First-principles data

NaSrTiRuO6 [F-43m] by DFT (r2SCAN) => average volume per atom 11.6 Å³/atom
hexagonal Ca5Cr3O13 [P63/m], (10-11) surface plane by DFT (r2SCAN) => work function 3.88 eV
orthorhombic ScMg2Si2 [Cmmm] by DFT (r2SCAN) => average volume per atom 18.7 Å³/atom
monoclinic Ca3ScAlSb4 [C2/m] by DFT (r2SCAN) => average volume per atom 29.0 Å³/atom
monoclinic NiMoO3 [P21/m] by r²SCAN+U => formation energy from the elements -1.68 eV/atom
U3Si [I4/mmm] by DFT (r2SCAN) (remark: the magnetic order is undecided) => magnetization M 0.41 Bohr magnetons per atom
TiW2Fe [Fm-3m], (110) surface by DFT (r2SCAN) => specific surface energy 2.61 J m⁻²
CeYPaO6 [P3m1] by DFT (r2SCAN) => B0 195 GPa
triclinic VSb2Se7 [P-1] by r²SCAN+rVV10 => D_calc 4.84 g/cm3, energy relative to the most stable decomposition products 56 meV/atom, cohesive energy per atom 3.29 eV/atom
CaCuMgVSe4 [Cmc21] by DFT (r2SCAN) => largest atomic magnetic moment 2.02 μB, saturation magnetisation μ_0M_s 0.14 T, energetic preference for ferromagnetism over the lowest-lying alternative ordering 2 meV per magnetic atom
RbCr3O8 [P-3] by DFT (r2SCAN) => average volume per atom 15.1 Å³/atom
rhombohedral CaCu6MnTc8O24 [R3] by r²SCAN+U+rVV10 (remark: the magnetic order is undecided) => largest atomic magnetic moment 4.46 μB, saturation magnetisation μ_0M_s 0.03 T, energetic preference for ferromagnetism over the lowest-lying alternative ordering -209 meV per magnetic atom
monoclinic Tl2NiGeO5 [C2/m] by r²SCAN+U (remark: the magnetic order is undecided) => largest atomic magnetic moment 1.69 μB, saturation magnetisation μ_0M_s 0.00 T, magnitude of the spin polarization at the Fermi level 0.00 %, energetic preference for ferromagnetism over the lowest-lying alternative ordering -3 meV per magnetic atom
orthorhombic Zn3N2 [Pmma], treated as non-magnetic by DFT (r2SCAN) => average volume per atom 11.6 Å³/atom
monoclinic Co2Te3 [C2/m] by r²SCAN+rVV10 => B0 59 GPa
monoclinic CoSn2O2F3 [Pc] by r²SCAN+U+rVV10 => average volume per atom 14.5 Å³/atom
Mn3PdGa8 [P4/mmm], double counting: fixed, bands: pbesol, kelvin: 600 by PBEsol+DMFT at 600 K with a fixed double counting => relative DMFT spectral weight of the magnetic ions at the poorer gap edge (taken as 0 for no gap or a gap set by a wide band) 0.00 %
monoclinic AgInO(AsO4) [P21/c] by r²SCAN+rVV10 => formation energy from the elements -1.24 eV/atom
PdSiTeO6 [P312] by hybrid DFT (HSE06) => calculated minimum vertical gap between the valence and conduction bands 3.63 eV
rock-salt InTe, treated as non-magnetic by r²SCAN+rVV10 => calculated energy band gap 0.00 eV; vs measured: InTe (I4/mcm): band gap 0.22 eV (polycrystal, optical absorption)
orthorhombic In8P6S3 [Imm2] by r²SCAN+rVV10 => average volume per atom 26.1 Å³/atom
tetragonal Cr2CoGa [P4/mmm] by DFT (r2SCAN) => average volume per atom 12.4 Å³/atom
LaMoN3 [R-3] by DFT (r2SCAN) => B0 139 GPa
monoclinic Ta2VO7 [C2/c] by r²SCAN+U+rVV10 (remark: the magnetic order is undecided) => largest atomic magnetic moment 0.86 μB, saturation magnetisation μ_0M_s 0.10 T, energetic preference for ferromagnetism over the lowest-lying alternative ordering 0.0 meV per magnetic atom